DFT results

AlGaInP3 (space group P3m1, no. 156), under uniaxial strain of +2.4% in the [0001] direction, other dimensions fixed; DFT (PBE); CBM effective mass: 0.11 m₀
C4Si3Ti (space group P-4m2, no. 115), +1% equibiaxial strain in (001); DFT (r2SCAN); CBM effective mass: 0.38 m₀
chalcopyrite AGSe (space group I-42d, no. 122); GLLB-SC; CBM effective mass: 0.09 m₀
w-boron nitride (space group P6_3mc, no. 186), shear strain of +1.5% between the [11-20] and [0001] directions; DFT (PBEsol); CBM effective mass: 0.41 m₀
ordered Mg0.5Zn0.5O (space group P-4m2, no. 115), -1% equibiaxial strain in (100); DFT (PBEsol); CBM effective mass: 0.26 m₀
ordered Rb0.5K0.5F (space group P4/mmm, no. 123); rSCAN; CBM effective mass: 0.51 m₀
zinc-blende SiGe (space group F-43m), at 1 GPa; optB86b-vdW; CBM effective mass: 0.27 m₀
Al2AsInP2 (space group I-4m2, no. 119); PBE+D3 (remark: doubtful); CBM effective mass: 0.33 m₀
α-aluminium fluoride; DFT (PBE); CBM effective mass: 0.55 m₀
KLi3I4 (space group Pm-3m); DFT (PBE); CBM effective mass: 0.32 m₀
anti-CdCl2-type caesium oxide, under 1.5 GPa; DFT (PBEsol); CBM effective mass: 0.33 m₀
ZnS (zinc sulphide) (space group F-43m, no. 216), constrained to the ZnSe lattice; PBE+SOC; CBM effective mass: 0.13 m₀; vs experiment: unstrained ZnS (cubic, F-43m): electron mass = 0.34 m_e
ordered Sc0.5In0.5N (space group R3m, no. 160); PW91; CBM effective mass: 0.21 m₀
ordered KI0.5Cl0.5 (space group P4/mmm, no. 123); DFT (PBEsol); CBM effective mass: 0.38 m₀
Al4P3As (space group R3m); DFT (PBEsol); CBM effective mass: 0.32 m₀
cubic barium fluoride, +3% uniaxial strain parallel to [110]; DFT (PBE); CBM effective mass: 0.48 m₀
GaBP2 (space group P3m1); DFT (PBEsol) (remark: doubtful: the gap is so narrow that the bands may be inverted); CBM effective mass: 0.31 m₀
layered LiO2Rh (space group R-3m, no. 166); mBJ; CBM effective mass: 1.39 m₀
zinc-blende AlAs (space group F-43m), -1% biaxial strain in the (111) plane; DFT (PBEsol); CBM effective mass: 0.31 m₀; vs experiment: unstrained AlAs (zincblende, F-43m): electron mass = 0.35 m_e (X minimum)
ordered In0.5Al0.5N (space group R-3m, no. 166), shear strain of +3.38% between the [1-100] and [0001] directions; SCAN (remark: doubtful); CBM effective mass: 0.34 m₀
rocksalt barium monoxide (space group Fm-3m, no. 225); DFT-LDA; CBM effective mass: 0.49 m₀; vs experiment: BaO (phase not stated): electron mass = 0.59 m_e (600 K, Hall mobility)
zincblende zinc(II) selenide, (001)-plane biaxial strain: +1.5%, cell clamped out of plane; AM05; CBM effective mass: 0.09 m₀; vs experiment: unstrained ZnSe (F-43m): electron mass = 0.13 m_e
KLaTe2 (space group R-3m, no. 166); PBEsol+D3(BJ); CBM effective mass: 0.54 m₀
delafossite silver indium oxide; GLLB-SC; CBM effective mass: 0.33 m₀